Calculated properties

Crystal  Symmetry  System  Method  Result  experimental value
monoclinic Pt2GeSi  P21/m, No. 11  Si-site Bi (Bi_Si), 1 in every 8 substituted  DFT-PBEsol  a-axis lattice constant 5.788 Å; b-axis lattice constant 3.665 Å; c lattice constant 6.053 Å; average distance from the dopant site to its 8 nearest neighbors 2.842 Å; change in cell volume per atom 3.193 %  -
Nb2RhGa  Pmmm  (110) surface, 9.3 Å film  DFT-PBEsol  surface energy 2.0 J m-2  -
GeSSe  P3m1  P substituting for Se, 1 in 9  PBE+D3(BJ)  a-axis lattice constant 3.465 Å; c lattice constant 5.932 Å; average distance from the dopant site to its 3 nearest neighbors 2.449 Å; change in cell volume per atom -0.810 %  -
WSe2  -  free-standing 2D crystal  DFT-PBEsol  E_vac − E_CBM 3.5 eV  -
C  -  sheet  DFT (LDA)  vacuum work function 4.5 eV  -
A15 Nb3Bi  -  -  rSCAN  mean density of states in a window of roughly ±0.4 eV centred on EF 0.599 states/eV per atom  -
altaite (PbTe)  -  -  DFT-r2SCAN  a-axis lattice constant 6.536 Å; density ρ 7.965 g/cc; mean nearest-neighbour distance 3.268 Å; average distance from Te to its 6 nearest neighbors 3.268 Å  a = 6.44 Å (NaCl type (B1)), density 8.2 g/cm³ (rock salt, 300 K)
orthorhombic TiNb2CN2  Imm2, No. 44  Nb-site Hf (Hf_Nb) (site 1 of 2), with 25% hafnium  DFT-PBEsol  a-axis lattice constant 3.092 Å; b-axis lattice constant 4.379 Å; c lattice constant 9.281 Å; average distance from the dopant site to its 6 nearest neighbors 2.204 Å; change in cell volume per atom 1.600 %  -
orthorhombic Ag3AsS4  Pmn21, No. 31  -  DFT-PBEsol  cell volume per atom 22 Å³/atom  volume 22.33 Å³/atom (diffraction)
orthorhombic NiSi  Pmmn, No. 59  -  DFT-PBEsol  ΔEf -0.5 eV per atom  NiSi (Pnma): formation enthalpy -85.9 kJ/mol
Ga3AsSb2  Imm2  -  DFT-PBEsol  ΔEf -0.2 eV per atom  -
Si3C5  -  free-standing 2D crystal  DFT-PBE  E_vac − E_VBM 4.9 eV  -
tetragonal W2CuAl5  P4/mmm, No. 123  neutral missing W atom (V_W) (next to 8 Al and 4 Cu), supercell size: 32 atoms  DFT-r2SCAN  mean density of states in a window of roughly ±0.4 eV centred on EF 0.190 states/eV per atom  -
monoclinic In2Ga2As3Sb  Cm, No. 8  -  DFT-PBEsol  a-axis lattice constant 14.00 Å; b-axis lattice constant 4.226 Å; c lattice constant 7.364 Å; density ρ 5.539 g/cc; mean nearest-neighbour distance 2.536 Å; conventional unit cell angle β 100.0 °  -
orthorhombic SrEuSiGe3  Imm2, No. 44  -  PET-OMat-S (machine-learned potential)  ΔEf -0.5 eV per atom  -
rhombohedral GaSbP6(11-20) surface  R3m, No. 160  film 18.2 angstroms in thickness  DFT (LDA)  mean density of states in a window of roughly ±0.2 eV centred on EF 0.212 states/eV per atom  -
tetragonal MgSc  P4/mmm, No. 123  -  r²SCAN+rVV10  cell volume per atom 23 Å³/atom  -
C11b Hf2Cu(001) surface  -  film 5.5 angstroms in thickness  DFT-PBEsol  mean nearest-neighbour distance 2.712 Å; slab thickness d between the centres of the outermost atoms 3.122 Å; shortest interatomic contact 2.712 Å  -
tetragonal MgHgS2(110) surface  P4/mmm, No. 123  film 8.1 angstroms in thickness  DFT-PBE  vacuum work function 4.9 eV  -
hexagonal Ni6BSi2  P-62m, No. 189  -  MACE-MPA-0 (machine-learned potential)  cell volume per atom 10 Å³/atom  volume 10.38 Å³/atom (diffraction)
tetragonal Fe2B(101) surface  I4/mcm, No. 140  film 8.0 angstroms in thickness  DFT (LDA)  magnetic moment per atom 1.3 μB/atom  -
α-cristobalite SiO2  P41212  -  Tersoff (force field)  cell volume per atom 15 Å³/atom  volume 14.27 Å³/atom (diffraction)
monoclinic Pt6NiIrSi8  Cm, No. 8  -  DFT (LDA)  calculated bandgap 0.0 eV  -
rhombohedral Bi(11-20) surface  R-3m, No. 166  film 9.2 angstroms in thickness  DFT-PBE  surface energy 0.3 J m-2  Bi (phase not stated): mean surface energy 0.55 J/m² (523 K, approximate value)